O4 Sc1 Ta1 [#15], Ti atom occupying a Sc lattice site, 1 in 4; DFT-PBE; lattice constant a: 6.816 Å; lattice constant b: 10.86 Å; lattice constant c: 4.918 Å; mean distance from the doped site to its 8 nearest neighbours: 2.273 Å; change in volume per atom: -0.198 %
NiAl [R-3m]; DFT-PBE; lattice constant a: 2.731 Å; lattice constant c: 11.71 Å; density: 5.642 g/cm³; mean distance to the nearest neighbour: 2.509 Å; shortest distance between two atoms: 2.509 Å [measured: NiAl (B2, Pm-3m): density 5.9 g/cm³]
In1 N1; DFT-PBEsol; lattice constant a: 3.537 Å; lattice constant c: 5.714 Å [measured: a = 3.545, c = 5.703 Å (wurtzite, 298 K)]
C6 Si5 Sn1 [#156], P atom occupying a C lattice site (site 1 of 6), 1 in 18; DFT-PBE; lattice constant a: 3.207 Å; lattice constant c: 15.86 Å; mean distance from the doped site to its 4 nearest neighbours: 2.210 Å; change in volume per atom: 3.044 %
Ag1 Pd2 Sn2 [#156]; DFT-PBEsol; lattice constant a: 4.434 Å; lattice constant c: 5.602 Å; density: 9.717 g/cm³; mean distance to the nearest neighbour: 2.693 Å; shortest distance between two atoms: 2.619 Å
YRuBi [F-43m]; DFT-PBE; lattice constant a: 6.658 Å; density: 8.978 g/cm³; mean distance to the nearest neighbour: 2.883 Å; shortest distance between two atoms: 2.883 Å
Ag1 Al5 [#12]; DFT (r2SCAN); lattice constant a: 14.72 Å; lattice constant b: 2.895 Å; lattice constant c: 4.792 Å
As2 Cu2 Mn1 Ni1 [#11], Sb atom occupying an As lattice site (9-fold site), 25% Sb; DFT-PBE; lattice constant a: 6.542 Å; lattice constant b: 3.651 Å; lattice constant c: 7.520 Å; mean distance from the doped site to its 9 nearest neighbours: 2.723 Å; change in volume per atom: 2.719 %
CuPt-ordered InGaSb2, Si atom occupying an In lattice site, 1 in 7; DFT-PBE; lattice constant a: 4.519 Å; lattice constant c: 22.31 Å; mean distance from the doped site to its 4 nearest neighbours: 2.650 Å; change in volume per atom: -1.261 %
C6 Li1 [#65], Zn atom occupying a Li lattice site, 1 in 4; DFT-PBEsol; lattice constant a: 4.286 Å; lattice constant b: 7.434 Å; lattice constant c: 4.360 Å; mean distance from the doped site to its 12 nearest neighbours: 2.746 Å; change in volume per atom: 17.92 %
Al2 As2 Ga1 P1 [#6]; DFT-PBE; lattice constant a: 6.933 Å; lattice constant b: 4.002 Å; lattice constant c: 9.796 Å
wurtzite CdS [P63mc], In substituting for Cd, 1 in 18; DFT (r2SCAN); lattice constant a: 4.176 Å; lattice constant c: 6.812 Å; mean distance from the doped site to its 4 nearest neighbours: 2.559 Å; change in volume per atom: 0.976 %
2H-MoS2 [#194], P atom occupying a S lattice site, under +1% of biaxial strain in the (0001) plane, 1 in 16; PBE+D3(BJ); lattice constant a: 3.179 Å; lattice constant c: 11.81 Å; mean distance from the doped site to its 3 nearest neighbours: 2.415 Å; change in volume per atom: -1.817 %
Ti2NbAlC2 [P3m1], W substituting for Nb (6-fold site), 1 in 8; DFT-PBE; lattice constant a: 3.104 Å; lattice constant c: 18.67 Å; mean distance from the doped site to its 6 nearest neighbours: 2.218 Å; change in volume per atom: -0.466 %
Hf1 Se2 Te2 Zr1 [#156]; r2SCAN+D3(BJ); lattice constant a: 3.875 Å; lattice constant c: 12.99 Å
As2 S3 [#12], Si atom occupying an As lattice site (6-fold site), 1 in 12; PBE+D3(BJ); lattice constant a: 12.80 Å; lattice constant b: 3.583 Å; lattice constant c: 8.887 Å; mean distance from the doped site to its 6 nearest neighbours: 2.337 Å; change in volume per atom: -0.941 %
Hf1 Pt1 Si1 [#62]; DFT-PBEsol; lattice constant a: 6.531 Å; lattice constant b: 3.866 Å; lattice constant c: 7.500 Å; density: 14.09 g/cm³; mean distance to the nearest neighbour: 2.549 Å; shortest distance between two atoms: 2.463 Å [measured: a = 6.55, b = 3.881, c = 7.505 Å (quoted from experiment, on the paper's own axes)]
Li1 Sc1 Sn1 [#216]; DFT-PBE; lattice constant a: 6.328 Å
Hf2ZrTiSi8 [Pm]; DFT (LDA); lattice constant a: 7.207 Å; lattice constant b: 3.604 Å; lattice constant c: 7.289 Å
SnHfS2Te2 [P3m1]; PBE+D3(BJ); lattice constant a: 3.795 Å; lattice constant c: 12.59 Å; density: 6.518 g/cm³; mean distance to the nearest neighbour: 2.692 Å; mean distance from Te to its 3 nearest neighbours: 2.906 Å
alpha-quartz SiO2 [#152], Ga atom occupying a Si lattice site, 1 in 9; DFT-PBE; lattice constant a: 5.085 Å; lattice constant c: 5.553 Å; mean distance from the doped site to its 4 nearest neighbours: 1.828 Å; change in volume per atom: 3.966 %
Cr1 Si1 Te3 [#148]; rev-vdW-DF2; lattice constant a: 6.813 Å; lattice constant c: 20.41 Å [measured: a = 6.761, c = 20.665 Å (trigonal layered van der Waals, 300 K, hexagonal setting, synchrotron powder XRD)]
Hf2 Si4 Ti1 Zr1 [#6], Y atom occupying a Hf lattice site (site 2 of 2), under +4.5% of biaxial strain in the (001) plane (on the ordered crystal's own axes), 12.5% Y; DFT-PBEsol; lattice constant a: 5.407 Å; lattice constant b: 3.895 Å; lattice constant c: 6.601 Å; mean distance from the doped site to its 7 nearest neighbours: 2.805 Å; change in volume per atom: 0.999 %
C1 Hf4 N2 Si1 [#12]; DFT-PBE; lattice constant a: 10.80 Å; lattice constant b: 3.185 Å; lattice constant c: 7.035 Å
Cu1 O4 Sn3 [#99], Sb atom occupying a Sn lattice site (site 1 of 3), 1 in 12; rev-vdW-DF2; lattice constant a: 3.863 Å; lattice constant c: 9.023 Å; mean distance from the doped site to its 4 nearest neighbours: 2.117 Å; change in volume per atom: 1.085 %
BaZrAl4Ge4 [P2/m], In substituting for Ge (4-fold site), 12.5% In; DFT-PBE; lattice constant a: 7.049 Å; lattice constant b: 4.359 Å; lattice constant c: 7.380 Å; mean distance from the doped site to its 4 nearest neighbours: 2.708 Å; change in volume per atom: 2.346 %
Co6 Pd1 [#12]; DFT-PBE; lattice constant a: 8.429 Å; lattice constant b: 2.558 Å; lattice constant c: 7.599 Å; density: 9.360 g/cm³; mean distance to the nearest neighbour: 2.475 Å; β of the conventional cell: 95.08 °
Zr4CN3 [Pmmm]; DFT-PBE; lattice constant a: 3.274 Å; lattice constant b: 4.614 Å; lattice constant c: 6.549 Å
C1 Si3 [#115], Al atom occupying a Si lattice site (next to 4 Si), 16.7% Al; DFT (r2SCAN); lattice constant a: 3.285 Å; lattice constant c: 5.435 Å; mean distance from the doped site to its 4 nearest neighbours: 2.377 Å; change in volume per atom: -0.154 %
SnSeO4 [Pnma], Bi substituting for Sn, 1 in 4; DFT-PBEsol; lattice constant a: 8.440 Å; lattice constant b: 5.977 Å; lattice constant c: 7.215 Å; mean distance from the doped site to its 4 nearest neighbours: 2.347 Å; change in volume per atom: -2.118 %
W2Se3Te [P3m1]; PBE+D3(BJ); lattice constant a: 3.333 Å; lattice constant c: 13.03 Å
Al1 In1 P1 Sb1 [#156]; DFT-PBEsol; lattice constant a: 4.247 Å; lattice constant c: 6.966 Å; density: 4.494 g/cm³; mean distance to the nearest neighbour: 2.491 Å; mean distance from Al to its 4 nearest neighbours: 2.569 Å